Calculated properties

formula	space group	case	functional	remark	result	measured
L12 Fe3Pt	Pm-3m	-	PBEsol+DMFT	-	maximum PM-phase persistent d-shell moment 1.932 μB; highest instantaneous on-site magnetic moment of the d electrons 2.469 μB	-
Ba3Ag2	R-3	La substituting for Ba (14-fold site), 1 in 18	r2SCAN+SOC	doubtful: it includes the strain energy of another functional's geometry	ΔE_sub 0.26 eV	-
Nb1 W4	C2/m, monoclinic	(100) face, film thickness 13.0 Å	r2SCAN+SOC	-	WF 4.40 eV	-
Ni1 V1	P4/nmm, tetragonal	-	PET-OMat-S (machine-learned potential)	-	lowest ω_opt(Γ) (< 0 if imaginary) 184.8 cm^-1	-
Bi4 O11 Ta2	P-1, triclinic	Se on the O site (Se_O) (site 4 of 11), 1/22 substitution	DFT-PBEsol	-	ΔE_sub 3.33 eV	-
Lu1 O4 Y1	-	(010) slab, roughly 7 angstroms thick, using the ordered phase's crystallographic axes	DFT-r2SCAN	-	CBM depth below vacuum 1.25 eV	-
Cu2 Se1 Si1 Te2	Cmc21, orthorhombic	(100) face, film thickness 12.2 Å	WC	-	valence band maximum below the vacuum level 4.46 eV	-
Cs1 K1 S1	P4/nmm, tetragonal	neutral missing K atom (v_K), cell size N_atoms = 24	PBEsol+D3(BJ)	-	net spin magnetisation per cell 0.953 μB; maximum spin magnetic moment on a single atom 0.089 μB	-
Ga4 Mg2 Y1	C2/c, monoclinic	(001) face, film thickness 14.4 Å	DFT-r2SCAN	-	near-Fermi-level density of states (DOS, window half-width ≈ 0.2 eV) 0.417 states/eV per atom	-
MgLa2MoO6	R-3	neutral O vacancy, 30-atom cell	r2SCAN+D3(BJ)-ATM	doubtful: the average over energy may be far from the value at the Fermi level itself, and can even change the other way	near-Fermi-level density of states (DOS, window half-width ≈ 0.4 eV) 0.163 states/eV per atom; DOS spin polarization near EF 92.86 %	-
barium magnesium fluoride	Cmc21, orthorhombic	-	DFT-PBEsol	-	V/N 14.5 Å3/atom	volume = 14.47 Å³/atom (150 K, diffraction)
Ru5 Si3	P63/mcm, hexagonal	neutral missing Si atom (v_Si), cell size N_atoms = 32	DFT-r2SCAN	-	mean outward relaxation of the nearest neighbours around the defect -0.020 Å; max. displacement of host atoms 0.118 Å	-